{"compound": "copper aluminum ditelluride (CuAlTe2)", "space_group": "Pna2_1", "method": "HSE06", "calculated Eg (direct) [eV]": 2.28, "lab value": "CuAlTe2 (I-42d): band gap 2.06 eV"}
{"compound": "BiRbSe2", "space_group": "R-3m", "method": "HSE06", "calculated Eg (direct) [eV]": 2.11, "calculated Eg^SOC [eV]": 1.15}
{"compound": "F2Hg2O4S", "space_group": "C2/c", "method": "HSE06+D3", "calculated Eg (direct) [eV]": 2.84, "calculated Eg^SOC [eV]": 2.65, "ρ [g/cm^3]": 8.08, "decomposition energy (negative if stable) [meV/atom]": -1}
{"compound": "Cd3O14Si4Sr3", "space_group": "Cm", "method": "HSE06", "calculated Eg (direct) [eV]": 4.81}
{"compound": "O7Pt2Sc2", "space_group": "Imma", "method": "r²SCAN", "calculated Eg (direct) [eV]": 2.07}
{"compound": "BiNbO4", "space_group": "C2/c", "method": "HSE06", "calculated Eg (direct) [eV]": 3.81, "lab value": "BiNbO4 (P-1): band gap 3.36 eV (powder, diffuse reflectance)"}
{"compound": "GeNb2Te4", "space_group": "P2_1/c", "method": "HSE06", "calculated Eg (direct) [eV]": 0.51, "calculated Eg^SOC [eV]": 0.18}
{"compound": "Zn3Si2P2Se4", "space_group": "I-42d", "method": "HSE06", "calculated Eg (direct) [eV]": 2.68, "calculated Eg^SOC [eV]": 2.59}
{"compound": "Mg2Si2AsP3", "space_group": "C2", "method": "HSE06", "calculated Eg (direct) [eV]": 1.93, "calculated Eg^SOC [eV]": 1.91, "ρ [g/cm^3]": 2.64, "decomposition energy (negative if stable) [meV/atom]": 3}
{"compound": "InLiPtTh", "space_group": "F-43m", "method": "HSE06", "calculated Eg (direct) [eV]": 1.02, "calculated Eg^SOC [eV]": 0.64}
{"compound": "silicon disulfide (SiS2)", "space_group": "I-42d", "method": "HSE06", "calculated Eg (direct) [eV]": 4.01, "ρ [g/cm^3]": 1.14, "decomposition energy (negative if stable) [meV/atom]": 20, "lab value": "SiS2 (orthorhombic, Ibam): density 2.02 g/cm³"}
{"compound": "HfLu2S6Sn", "space_group": "Pmc2_1", "method": "HSE06", "calculated Eg (direct) [eV]": 1.11}
{"compound": "Ba2BiCeO6", "space_group": "P-1", "method": "HSE06", "calculated Eg (direct) [eV]": 1.75}
{"compound": "BF7Hg2", "space_group": "R-3m", "method": "HSE06+D3", "calculated Eg (direct) [eV]": 3.13, "calculated Eg^SOC [eV]": 3.04, "ρ [g/cm^3]": 5.81, "decomposition energy (negative if stable) [meV/atom]": 54}
{"compound": "Li2MgC3", "space_group": "P-4n2", "method": "HSE06", "calculated Eg (direct) [eV]": 2.98}
{"compound": "BaSrCuH4F", "space_group": "Ama2", "method": "HSE06", "calculated Eg (direct) [eV]": 3.53, "calculated Eg^SOC [eV]": 3.19}
{"compound": "Cu3NaO6Sn2", "space_group": "C2/m", "method": "HSE06", "calculated Eg (direct) [eV]": 1.82, "calculated Eg^SOC [eV]": 1.81, "lab value": "Cu3NaO6Sn2 (C2/c): band gap 2.2 eV (powder, diffuse reflectance at room temperature)"}
{"compound": "SiO2", "space_group": "C2", "method": "HSE06", "calculated Eg (direct) [eV]": 7.63, "lab value": "SiO2 (P42/mnm): optical gap 8.75 eV (single crystal, 290 K, optical absorption threshold)"}
{"compound": "SrMgHf2O6", "space_group": "P42/nmc", "method": "r²SCAN", "calculated Eg (direct) [eV]": 4.94}
{"compound": "NaAlSe2", "space_group": "Pna21", "method": "HSE06", "calculated Eg (direct) [eV]": 3.82, "calculated Eg^SOC [eV]": 3.70}
{"compound": "Ba2GdTaO6", "space_group": "I4/m", "method": "HSE06", "calculated Eg (direct) [eV]": 5.04}
{"compound": "Au4BrF47P8Sb4", "space_group": "P1", "method": "HSE06+D3", "calculated Eg (direct) [eV]": 4.75, "ρ [g/cm^3]": 3.91}
{"compound": "Bi2ZrO5", "space_group": "Pnma", "method": "HSE06", "calculated Eg (direct) [eV]": 2.46, "calculated Eg^SOC [eV]": 2.09, "ρ [g/cm^3]": 9.17, "decomposition energy (negative if stable) [meV/atom]": 77}
{"compound": "Al15Lu17O48", "space_group": "R-3", "method": "HSE06", "calculated Eg (direct) [eV]": 6.03, "calculated Eg^SOC [eV]": 6.00}